First-principles data

selenium monosulfide (SeS) (space group P4/mmm, #123), (001) slab, 11.0 Å slab
functional: PW91
work function: 5.21 eV

Sr₂CrO₄Cl (space group Pbcm, #57)
functional: DFT-r2SCAN
largest spin moment on one atom: 0.745 μB

PdSeS (space group P2₁/c, #14), neutral S-site vacancy, calculated in a cell of 24 atoms
functional: DFT-HSE06
theoretical widest gap near the Fermi level: 0.365 eV
theoretical gap between filled and empty levels: 0.365 eV
expt.: undoped PdSeS (alloy, Pbca): band gap 0.65 eV

Ta2WSi6 (space group C222), (001) surface, 13.0 Å film
functional: DFT-PBEsol
work function: 4.07 eV

HgZnBiBr (112̄0) surface (space group P3m1, #156), 4.7 Å slab
functional: PBE+D3(BJ)
electron affinity: 3.76 eV

WSTe (space group P6̄m2, #187), As substitutional on S, substitution level 1/8
functional: rev-vdW-DF2
substitution energy: 1.50 eV

zinc-blende boron monophosphide (110) surface, 6.4 Å slab
functional: DFT-PBE
electron affinity: 5.12 eV

Au₃AgIn (112̄0) surface (space group P3m1, #156), 4.6 Å slab
functional: DFT-PBEsol
remark: doubtful: it includes the strain energy of another functional's geometry
surface energy: 0.88 J/m²